Simulation summary

GGA-PBEsol run on ordered Ta0.5Nb0.5As0.5P0.5 (Pmm2), -1% biaxial strain in the (001) plane (remark: without LO-TO splitting) finished: highest optical phonon frequency at Γ = 389 cm^-1
GGA-PBEsol run on Hf3Sb4ScTi4 (I4mm) (remark: without LO-TO splitting) finished: highest optical phonon frequency at Γ = 315 cm^-1
HSE run on Ba2Cu2SSeTe (Cm) (remark: without LO-TO splitting) finished: highest optical phonon frequency at Γ = 257 cm^-1
MACE-MPA-0 (machine-learned potential) run on MgTi2Zn (P4mm) (remark: doubtful: it relaxed to a cell whose proportions differ from the given one's by over 8%; without LO-TO splitting) finished: highest optical phonon frequency at Γ = 240 cm^-1
GGA-PBEsol run on NiPd4 (I4/mmm), +2% uniaxial strain along [110] (remark: without LO-TO splitting) finished: highest optical phonon frequency at Γ = 245 cm^-1
SevenNet-l3i5 (machine-learned potential) run on InSnSb (P3m1) (remark: without LO-TO splitting) finished: highest optical phonon frequency at Γ = 110 cm^-1
GGA-PBEsol run on RbAg3Te2 (P-3m1) (remark: without LO-TO splitting) finished: highest optical phonon frequency at Γ = 230 cm^-1
GGA-PBEsol run on LiNbO3-type ZnTiO3 (R3c), -3% uniaxial strain along [0001] (remark: without LO-TO splitting) finished: highest optical phonon frequency at Γ = 772 cm^-1
GGA-PBEsol run on HfIr2Sc (Cmmm) (remark: without LO-TO splitting) finished: highest optical phonon frequency at Γ = 271 cm^-1
GGA-PBEsol run on AgAlCaZn2 (Imm2) (remark: without LO-TO splitting) finished: highest optical phonon frequency at Γ = 240 cm^-1
r²SCAN run on rock-salt barium oxide (Fm-3m), at 1 GPa (remark: without LO-TO splitting) finished: highest optical phonon frequency at Γ = 112 cm^-1; vs measured: BaO (Fm-3m) at ambient pressure: highest zone-centre phonon = 146 cm⁻¹ (infrared TO mode)
r²SCAN run on AlCTi2 (R3m) (remark: without LO-TO splitting) finished: highest optical phonon frequency at Γ = 653 cm^-1
GGA-PBEsol run on SrCaPt2Ga (Imm2) (remark: without LO-TO splitting) finished: highest optical phonon frequency at Γ = 216 cm^-1
HSE run on Nb5Ti (Cmmm), at 7.5 GPa (remark: without LO-TO splitting) finished: highest optical phonon frequency at Γ = 239 cm^-1
GGA-PBEsol run on Mg2PdTi2 (I4/mmm) (remark: without LO-TO splitting) finished: highest optical phonon frequency at Γ = 258 cm^-1
HISS+SOC run on Li2O4PTl (I-42m) (remark: without LO-TO splitting) finished: highest optical phonon frequency at Γ = 1034 cm^-1
r²SCAN run on ordered Cd0.25Hg0.25Zn0.5S (Cm), +1.5% uniaxial strain along [010] (remark: without LO-TO splitting) finished: highest optical phonon frequency at Γ = 315 cm^-1
PET-OMat-S (machine-learned potential) run on CdILiSe (R3m) (remark: without LO-TO splitting) finished: highest optical phonon frequency at Γ = 342 cm^-1
MACE-MPA-0 (machine-learned potential) run on Ca2InPd3 (R-3m) (remark: without LO-TO splitting) finished: highest optical phonon frequency at Γ = 217 cm^-1
HSE run on BaIO6Tl (P312) (remark: without LO-TO splitting) finished: highest optical phonon frequency at Γ = 716 cm^-1
r²SCAN run on NbO6ScSr2 (R-3) (remark: without LO-TO splitting) finished: highest optical phonon frequency at Γ = 822 cm^-1
HSE run on HgPtTi (P4/nmm), +3.6% shear strain between [100] and [001] (remark: without LO-TO splitting) finished: highest optical phonon frequency at Γ = 267 cm^-1
HSE run on B4V3 (Immm) (remark: without LO-TO splitting) finished: highest optical phonon frequency at Γ = 935 cm^-1
GGA-PBEsol run on ordered Mg0.8Zn0.2O (I4/mmm), -1.2% biaxial strain in the (001) plane (remark: without LO-TO splitting) finished: highest optical phonon frequency at Γ = 621 cm^-1
r²SCAN run on SrCdF4 (I41/a), on the lattice of SrZnF4 (remark: without LO-TO splitting) finished: highest optical phonon frequency at Γ = 397 cm^-1
MACE-MPA-0 (machine-learned potential) run on ordered Cd0.5Hg0.5Se0.5Te0.5 (Pm), +1.6% uniaxial strain along [001] (remark: without LO-TO splitting) finished: highest optical phonon frequency at Γ = 158 cm^-1
GGA-PBEsol run on ordered AlP0.5As0.5 (P3m1), -1.5% uniaxial strain along [0001] (remark: without LO-TO splitting) finished: highest optical phonon frequency at Γ = 423 cm^-1
HSE03 run on In3As2 (P-3m1) (remark: without LO-TO splitting) finished: highest optical phonon frequency at Γ = 152 cm^-1
vdW-DF-cx run on fluorine (F) (R-3m) (remark: without LO-TO splitting) finished: highest optical phonon frequency at Γ = 967 cm^-1
r²SCAN run on ordered HgS0.25Se0.75 (Cm) (remark: without LO-TO splitting) finished: highest optical phonon frequency at Γ = 235 cm^-1
SevenNet-0 (machine-learned potential) run on LaOs4Y (F-43m) (remark: without LO-TO splitting) finished: highest optical phonon frequency at Γ = 175 cm^-1
HSE run on C2NiY (Amm2) (remark: without LO-TO splitting) finished: highest optical phonon frequency at Γ = 1403 cm^-1